Computed values

As1 Ba1 Ru1 (space group P4/nmm) by rMS-RPBEl -> formation energy -0.69 eV per atom
Ga2 Se1 Si1 (space group I-42d), +0.5% (100) biaxial strain by PBEsol (remark: doubtful) -> static dielectric constant 16.5
Cl1 H2 I3 La2 (space group P3m1) by PET-OMat-S+D3(BJ) (machine-learned potential) -> elastic constant C44 9.05 GPa, Poisson's ratio (Hill average) 0.235
Hg3 S2 Se1 Te1 Zn1 (space group Cm) by optPBE-vdW -> volume 28.8 Å³ per atom
SnPbCl2I2 (space group P-1) by r²SCAN+rVV10 -> volume 34.9 Å³ per atom
Cu2CrS4 (space group I-42m), at 8 GPa by r²SCAN+rVV10 (remark: without LO-TO splitting) -> highest zone-center phonon frequency 499 cm⁻¹
Nb3 S5 Se3 Ti1 (space group P3m1) by HSE06 -> calculated band gap 0.00 eV
Co1 I6 Pb2 (space group C2/m) by rVV10 -> formation energy -0.74 eV per atom
Al5Sb3As2 (space group Cm) by HSE06 -> calculated band gap 1.67 eV
Ba2 Br6 K1 Tl1 (space group R3) by B3PW91 -> calculated band gap 5.72 eV
Ag1 In2 (space group Fm-3m) by HSE06 -> formation energy -0.04 eV per atom
Cu2 Nb1 Ti1 (space group P4/mmm) by HSE06 (remark: doubtful: it includes the strain energy of another functional's geometry) -> formation energy 0.11 eV per atom
Pt4AgTi5 (space group Pmmm) by MS-PBEl -> density of states within about 0.4 eV of the Fermi level 0.992 states/eV per atom
C1 Cu1 S2 V2 (space group P3m1) by PBEsol -> volume 12.3 Å³ per atom
β-gallia (space group C2/m), biaxially strained by +2.4% in the (100) plane, cell otherwise fixed by B3PW91 -> calculated band gap 4.01 eV [measured: unstrained Ga2O3 (β, C2/m): band gap 4.8 eV (298 K)]
Ta2WRu2 (space group I4mm), on the lattice of Ta2WMo2 by PBEsol -> resistivity times mean free path, ρλ (along c) 9.616 10⁻¹⁶ Ω m²
delafossite LaCuO2 (space group R-3m), uniaxially strained by +2% along [11-20] by WC -> energy relative to the unstrained cell 2.699 meV/atom, uniaxial stress, positive in tension 2.488 GPa
Al1 Cu1 Pt1 Ti1 (space group F-43m), using the TiNiCuAl cell parameters by r2SCAN (remark: doubtful) -> resistivity at 300 K 121.4 μΩ cm
Mg1 S5 Sn4 (space group R-3m) by N12 -> density of states within about 0.2 eV of the Fermi level 0.028 states/eV per atom
Zr5Ga (space group Cmmm) by PBEsol -> formation energy -0.22 eV per atom
RhNiCu6 (space group P4/mmm) by HSE06 (remark: doubtful: it includes the strain energy of another functional's geometry) -> formation energy 0.06 eV per atom
Ag1 Al1 Se4 Sn1 (space group I-4) by PET-OMat-S+D3(BJ) (machine-learned potential) -> mean lattice thermal conductivity at 300 K 1.864 W/(m K), lattice thermal conductivity across the c axis at 300 K 1.784 W/(m K), lattice thermal conductivity along the c axis at 300 K 2.024 W/(m K), mean lattice thermal conductivity at 300 K with a single isotope of each element 1.881 W/(m K)
C1 N2 Ta6 (space group P312) by BEEF-vdW -> density of states within about 0.2 eV of the Fermi level 0.309 states/eV per atom
cadmium germanium diphosphide chalcopyrite by r2SCAN -> lattice constant a 5.760 Å, lattice constant c 10.83 Å, density 4.565 g/cm³, mean distance to the nearest neighbour 2.394 Å, mean distance from Cd to its 4 nearest neighbours 2.564 Å [measured: a = 5.741, c = 10.775 Å (chalcopyrite, 298 K), density 4.626 g/cm³ (chalcopyrite, single crystal, directly measured density)]
Au2 Pt1 Zn3 (space group P4/mmm) by r2SCAN -> volume 15.1 Å³ per atom
Ti10PbSi (space group C2/m) by BEEF-vdW -> calculated band gap 0.00 eV
Nb5 Pt3 (space group Cmmm) by LDA (remark: doubtful: it includes the strain energy of another functional's geometry) -> formation energy -0.46 eV per atom
2H-SnS2 (space group P-3m1) by HSE06+D3(BJ) -> calculated smallest direct gap 2.763 eV [measured: smallest direct gap 2.88 eV (optical measurement)]
Sr2GeO4 (strontium orthogermanate) (space group I4/mmm) by PBEsol+D3(BJ)-ATM -> lowest optical phonon at the zone centre (negative if imaginary) 131.2 cm⁻¹, mean electronic relative permittivity 4.087, long-wavelength refractive index (mean over directions) 2.022, birefringence (extraordinary less ordinary index) 0.002
As2 Si1 Sn1 (space group I-42d) by PBEsol -> density of states within about 0.2 eV of the Fermi level 0.128 states/eV per atom
SbNbO4 (space group I41/a) by LDA -> calculated smallest direct gap 2.148 eV [measured: SbNbO4 (Pna21): band gap 3.1 eV (powder)]
As2 Ba1 Ge1 O8 (space group C2/m), -3% (001) biaxial strain by HSE12s -> calculated band gap 5.71 eV